Computed values

When TaNbC2 in P-3m1 is calculated with PBE, the a is 3.135 angstrom, the c-axis length is 5.555 angstrom, the theoretical density is 10.46 g/cc and the ⟨d_NN⟩ is 2.275 angstrom.

When NbAu7 in Im-3m is calculated with MACE-MPA-0 (machine-learned potential), the average volume per atom is 18.4 A^3/atom.

We ran PBE on Pd7Ga3 in C2/m (-1% biaxial strain in the (001) plane) and found that its average volume per atom is 15.0 A^3/atom.

We ran PBE+D3 on In4Al2N3Sb3 in P3m1 and found that its average volume per atom is 22.9 A^3/atom.

We ran vdW-DF-cx on ZrTiSn2Te8 in P2/m and found that its DOS within ~0.4 eV of E_F is 0.571 states/eV per atom.

When SiPbN2F2 in Cmmm (under 7.5 GPa) is calculated with PBE (remark: doubtful), the DOS within ~0.2 eV of E_F is 0.529 states/eV per atom.

Measurements on PbTiO3 (tetragonal, P4mm) at ambient pressure find a highest zone-centre phonon of 794 cm⁻¹ (single crystal, A1(LO3) mode, Raman). We ran PBE on tetragonal PbTiO3 in P4mm (under 4 GPa) (remark: without LO-TO splitting) and found that its top zone-centre optical mode is 645 cm⁻¹.

Experiment gives Al0.25Ga0.75N (alloy, amorphous) an optical gap of 4.1 eV (film, from transmission cutoff near 300 nm, UV-visible transmission). When Ga3AlN4 in Pm ((001) biaxial strain, ε_∥ = -2.25%, ε_⊥ = 0) is calculated with PBE, the calculated band gap is 2.50 eV.

When RbCoCrF6 in C2/m is calculated with PBE+U, the maximum atom-resolved spin moment is 2.930 Bohr magnetons.

Experimentally, InN (F-43m) has a highest zone-centre phonon of 457 cm⁻¹ (film, Raman scattering). We ran PBEsol on rock-salt InN in Fm-3m (remark: without LO-TO splitting) and found that its top zone-centre optical mode is 278 cm⁻¹.

We ran HSE06 on H4CoO2BrCl in Cm (AFM stacking of FM (010) layers) and found that its calculated band gap is 4.21 eV.

We ran LDA on RuIrNi2Al4 in R-3m (remark: doubtful: it includes the strain energy of another functional's geometry) and found that its enthalpy of formation is -0.70 eV per atom.

When W3MoGeSi7 in Pm (-3% biaxial strain in the (010) plane) is calculated with PBEsol, the average volume per atom is 12.9 A^3/atom.

When Al3SbPAs in P3m1 is calculated with PBE, the K_0 is 63 GPa.

We ran MACE-MPA-0 (machine-learned potential) on HfZrTiS6 in P3m1 and found that its shear modulus (VRH average) is 53.34 GPa, its polycrystalline Young's modulus (Hill) is 134.6 GPa, its C11 is 254.4 GPa, its C12 is 54.49 GPa, its C13 is 22.83 GPa and its C33 is 165.8 GPa.

When a 2D slab of GaGe2SbS5 is calculated with PBEsol, the average electron effective mass is 0.89 m_0.

When Y3In2Al3N8 in Cm (-0.8% biaxial strain in the (001) plane) is calculated with SevenNet-0 (machine-learned potential), the average volume per atom is 12.5 A^3/atom.

We ran Stillinger-Weber (force field) on CdZn3Se2Te2 in P-4m2 and found that its K_0 is 61 GPa.

We ran SevenNet-l3i5 (machine-learned potential) on NbSiC2 in P3m1 and found that its enthalpy of formation is 0.00 eV per atom.

When Cd5ZnS6 in R3 ((0001) biaxial strain, ε_∥ = -3%, ε_⊥ = 0) is calculated with PBEsol (remark: doubtful), the energy difference ΔE with respect to the unstrained lattice is 21.59 meV/atom.

Experiment gives BiNbO4 (Pnna) a static permittivity of 42.7 (ceramic, microwave, with 0.8 wt% V2O5 sintering aid, sintered 960 C). We ran PBEsol on beta-BiNbO4 and found that its static ε_r is 50.0.

We ran PBEsol on In2MnSnTe4 in I-42m ((001) biaxial strain, ε_∥ = +1.6%, ε_⊥ = 0) and found that its magnetic moment is 0.00 μB/atom.

When In5GaSb6 in C2/m (at 0.5 GPa) is calculated with PBE, the average volume per atom is 28.0 A^3/atom.

We ran PBE on MgCu2O4 in I41/a (under 6 GPa) and found that its (V − V_0)/V_0 is -4.141 %.